First-principles data

formula  symmetry  system  method  result  experimental value
Fe  Fm-3m, #225  -  rVV10  density of states within about 0.2 eV of the Fermi level 1.470 states/eV per atom; mean Fermi velocity 3.738 10⁵ m/s; spin polarisation near the Fermi level 10.51 %; largest spin moment on one atom 0.974 μB  Fe (fcc, Fm-3m): ordered moment = 0.7 μB (for Fe, metastable fcc phase)
SnSb₂Te₄  R-3m, #166  external pressure of 3 GPa  rev-vdW-DF2  volume 30.6 Å³ per atom  SnSb2Te4 (R-3m) at ambient pressure: volume = 31.94 Å³/atom (diffraction)